crystal  space group  experiment  functional  remark  result
BaMo2F8  Immm  -  HSE06  -  electronic dielectric constant 2.56; RI 1.60; linear birefringence 0.111; normal-incidence reflectance below the band gap 0.053; α$_{e}$ 13.2 Å³ per formula unit
orthorhombic Au2 Ge1 S3  #36  -  r2SCAN and r2SCAN+rVV10  -  electronic dielectric constant 6.79; phonon contribution to the static permittivity 1.29; RI 2.61; linear birefringence 0.387; normal-incidence reflectance below the band gap 0.198; α$_{e}$ 21.7 Å³ per formula unit
scheelite-type lead(II) molybdate  -  refractive index = 2.402 (wulfenite, tetragonal, at 671 nm), size of the birefringence = 0.12 (wulfenite, single crystal, at 589 nm)  r2SCAN  -  electronic dielectric constant 4.91; phonon contribution to the static permittivity 23.5; RI 2.22; linear birefringence 0.089; normal-incidence reflectance below the band gap 0.143; α$_{e}$ 12.1 Å³ per formula unit
cubic Mn1 Se4 Y2  #227  -  HSE06  -  electronic dielectric constant 5.90; RI 2.43; linear birefringence 0.000; normal-incidence reflectance below the band gap 0.174; α$_{e}$ 28.4 Å³ per formula unit
BaY2Si3O10  P21/m  -  r2SCAN  -  electronic dielectric constant 3.05; phonon contribution to the static permittivity 6.97; RI 1.75; linear birefringence 0.026; normal-incidence reflectance below the band gap 0.074; α$_{e}$ 21.1 Å³ per formula unit
hexagonal Ag2 Al2 Bi2 Cl8 S3  #190  -  HSE06  -  electronic dielectric constant 3.95; RI 1.99; linear birefringence 0.183; normal-incidence reflectance below the band gap 0.109; α$_{e}$ 53.6 Å³ per formula unit
rhombohedral Er1 K1 S2  #166  -  r2SCAN and r2SCAN+rVV10  -  electronic dielectric constant 4.49; phonon contribution to the static permittivity 6.26; RI 2.12; linear birefringence 0.247; normal-incidence reflectance below the band gap 0.129; α$_{e}$ 12.8 Å³ per formula unit
trigonal As2 Pd3 S8  #164  -  HSE06  -  electronic dielectric constant 6.30; RI 2.51; linear birefringence 0.159; normal-incidence reflectance below the band gap 0.185; α$_{e}$ 46.8 Å³ per formula unit
wurtzite GaAs  P63mc  GaAs (cubic -43m, F-43m): refractive index = 3.6; GaAs (zincblende, F-43m): electronic permittivity = 10.86 (oscillator fit to infrared data)  r2SCAN  -  electronic dielectric constant 11.1; phonon contribution to the static permittivity 1.86; RI 3.33; linear birefringence 0.051; normal-incidence reflectance below the band gap 0.289; α$_{e}$ 8.37 Å³ per formula unit
monoclinic Mn1 O6 Pt1 Sb1  #7  -  r2SCAN+U and HSE06  -  electronic dielectric constant 5.89; phonon contribution to the static permittivity 5.55; RI 2.43; linear birefringence 0.211; normal-incidence reflectance below the band gap 0.173; α$_{e}$ 14.6 Å³ per formula unit
zinc-blende BP  F-43m  electronic permittivity = 8.6 (zincblende), refractive index = 3.34 (at 458 nm, 298 K, Brewster angle)  r2SCAN  -  electronic dielectric constant 8.74; phonon contribution to the static permittivity 0.08; RI 2.96; linear birefringence 0.000; normal-incidence reflectance below the band gap 0.245; α$_{e}$ 4.02 Å³ per formula unit
cubic silver tetracyanoborate  #215  -  r2SCAN  -  electronic dielectric constant 2.44; phonon contribution to the static permittivity 0.69; RI 1.56; linear birefringence 0.000; normal-incidence reflectance below the band gap 0.048; α$_{e}$ 14.6 Å³ per formula unit
cubic Ru1 Sb1 Ta1  #216  -  HSE06  -  electronic dielectric constant 16.2; RI 4.03; linear birefringence 0.000; normal-incidence reflectance below the band gap 0.363; α$_{e}$ 11.6 Å³ per formula unit
orthorhombic barium gallate  #36  -  r2SCAN  -  electronic dielectric constant 3.29; phonon contribution to the static permittivity 7.44; RI 1.81; linear birefringence 0.043; normal-incidence reflectance below the band gap 0.084; α$_{e}$ 11.0 Å³ per formula unit
KCuAlF6  Pnma  -  HSE06  -  electronic dielectric constant 2.05; RI 1.43; linear birefringence 0.023; normal-incidence reflectance below the band gap 0.032; α$_{e}$ 7.04 Å³ per formula unit
monoclinic O8 Si2 V3  #7  -  r2SCAN+U and HSE06  -  electronic dielectric constant 5.51; phonon contribution to the static permittivity 14.4; RI 2.35; linear birefringence 0.642; normal-incidence reflectance below the band gap 0.162; α$_{e}$ 18.8 Å³ per formula unit
hexagonal B1 Ba1 F2 Ga1 O3  #176  -  r2SCAN  -  electronic dielectric constant 2.83; phonon contribution to the static permittivity 6.78; RI 1.68; linear birefringence 0.059; normal-incidence reflectance below the band gap 0.065; α$_{e}$ 8.97 Å³ per formula unit
tetragonal As1 F1 Sr1 Zn1  #129  -  HSE06  -  electronic dielectric constant 6.64; RI 2.58; linear birefringence 0.653; normal-incidence reflectance below the band gap 0.194; α$_{e}$ 11.9 Å³ per formula unit
monoclinic Ca1 O6 W2  #12  -  HSE06  -  electronic dielectric constant 4.59; RI 2.14; linear birefringence 0.608; normal-incidence reflectance below the band gap 0.132; α$_{e}$ 15.5 Å³ per formula unit
YSc5N6  C2/m  -  r2SCAN  -  electronic dielectric constant 10.2; phonon contribution to the static permittivity 53.3; RI 3.19; linear birefringence 0.015; normal-incidence reflectance below the band gap 0.273; α$_{e}$ 25.8 Å³ per formula unit
orthorhombic BiBO  #29  BiB3O6 (C2): refractive index = 1.9518 (at 589 nm, greatest principal value); BiB3O6 (monoclinic, C2): electronic permittivity = 2.9 (single crystal, along b, 300 K, polarized IR reflectivity)  HSE06  -  electronic dielectric constant 4.01; RI 2.00; linear birefringence 0.055; normal-incidence reflectance below the band gap 0.111; α$_{e}$ 10.6 Å³ per formula unit
tetragonal Ba2 Mn1 O4  #139  -  r2SCAN+U and HSE06  -  electronic dielectric constant 5.44; RI 2.33; linear birefringence 0.193; normal-incidence reflectance below the band gap 0.160; α$_{e}$ 14.6 Å³ per formula unit; largest ω$_{LO}$ among the polar modes 615 cm⁻¹
monoclinic Ag1 As1 O2  #5  -  r2SCAN  -  electronic dielectric constant 4.05; phonon contribution to the static permittivity 4.43; RI 2.01; linear birefringence 0.115; normal-incidence reflectance below the band gap 0.113; α$_{e}$ 8.03 Å³ per formula unit
Zn2(PO4)F  C2/c  -  r2SCAN  has imaginary modes  electronic dielectric constant 2.96; RI 1.72; linear birefringence 0.021; normal-incidence reflectance below the band gap 0.070; α$_{e}$ 8.27 Å³ per formula unit; largest ω$_{LO}$ among the polar modes 1133 cm⁻¹